- CrRh₆Ag in P4/mmm, No. 123: DFT-r2SCAN magnetic moment per atom 0.11 μB/atom
- rhombohedral LaAlO₃, +4.5% [0001]/[112̄0] shear strain: DFT-HSE06 calculated Eg^dir 4.907 eV, median optical excitation energy 10.66 eV [measured: unstrained LaAlO3 (R-3c): band gap = 5.6 eV (single crystal, optical measurement)]
- C₅H₅NTe₃ in P1̄, No. 2: HSE06+D3(BJ) calculated Eg^dir 0.788 eV
- ScGaInYN₄ in Pm, No. 6: LAK calculated Eg^dir 2.384 eV
- Ti2MnIr2NiAl2 in P-4m2: PET-OMat-S (machine-learned potential) GH 87.45 GPa, isotropic Young's modulus in the Voigt–Reuss–Hill (VRH) scheme 228.9 GPa, C11 330.6 GPa, C12 108.2 GPa, C13 160.6 GPa, C33 274.8 GPa
- PbFeC₂O₆ in R3̄m, No. 166: LAK magnetic moment per atom 0.40 μB/atom
- Sc₃HfN₄ in Cmmm, No. 65: DFT-r2SCAN mean atomic volume 11.4 Å^3/atom
- Si₂HCl₅ in P2₁/c, No. 14: HSEsol me* 1.95 mₑ
- Ga₃Al₂As₄Sb in Cm, No. 8: DFT-r2SCAN average nearest-neighbor distance at the 4-coordinate As site 2.469 angstrom
- Pd₁₀SeS₇ in P1, No. 1, -1% axial strain in the [010] direction: DFT-r2SCAN a 4.512 angstrom, b-axis lattice constant 6.428 angstrom, c-axis length 10.82 angstrom, calculated density 7.400 g/cm³, average nearest-neighbor distance 2.347 angstrom, minimum first-shell coordination distance d_min of Pd 2.326 angstrom
- TlInS in C2/m, No. 12: DFT-PBEsol formation energy per atom -0.31 eV atom⁻¹
- Ra₂LaOsO₆ in Fm3̄m, No. 225, +3% equibiaxial strain in (001): DFT-r2SCAN calculated density 8.525 g/cm³, average nearest-neighbor distance 2.247 angstrom, minimum first-shell coordination distance d_min of Os 1.968 angstrom, distance from osmium to the furthest atom in its first coordination sphere 2.016 angstrom, out-of-plane strain ε⊥ for the (001) orientation -1.564 %
- KLaZrTiO6 in F-43m: GW (G₀W₀@r²SCAN) calculated Eg^dir 3.868 eV
- VW3C2N2 in P3m1: AM05 density of states N(E) averaged over approximately EF ± 0.2 eV 0.271 states/eV per atom
- L21 GdAg₂In, +6.75% [110]/[001] shear strain: HISS magnetic moment per atom 1.78 μB/atom
- CrAu5 in C2/m, +2% uniaxial strain along [001]: BEEF-vdW density of states N(E) averaged over approximately EF ± 0.4 eV 0.387 states/eV per atom, maximum spin magnetic moment on a single atom 3.705 μB
- HfRh₄Zn₂Si in P4/mmm, No. 123: WC calculated band gap 0.00 eV
- γ-SeO₂, -2% equibiaxial strain in (001): rev-vdW-DF2 (remark: doubtful) hole eff. mass (directional harmonic avg.) 2.471 mₑ
- Al₂CS in I4̄2d, No. 122: DFT-PBEsol (remark: without LO-TO splitting) highest phonon wavenumber at q = 0 (without LO–TO splitting) 762 cm⁻¹
- Fe₃In in Pm3̄n, No. 223, at the lattice parameters of Fe₃Cd: r²SCAN+rVV10 density of states N(E) averaged over approximately EF ± 0.2 eV 0.616 states/eV per atom, spin polarization near the Fermi level -34.73 %, maximum spin magnetic moment on a single atom 2.797 μB
- Pb3Hg5Se8 in P3m1: DFT-PBEsol formation energy per atom -0.22 eV atom⁻¹
- Zr2Ta3NbN2 in P4mm, +1.6% biaxial strain in the (001) plane, other dimensions held: DFT-PBEsol density of states N(E) averaged over approximately EF ± 0.2 eV 0.625 states/eV per atom, total energy per atom referenced to zero strain 10.80 meV per atom, mean in-plane stress σ∥ (positive = tensile) 7.029 GPa
- BeCdHgSe₃ in P3m1, No. 156: DFT-PBEsol softest optical mode frequency at q = 0 (negative if unstable) 24.62 cm⁻¹
- LiAgAl2Se4 in I-42m: DFT-HSE06 calculated band gap 2.57 eV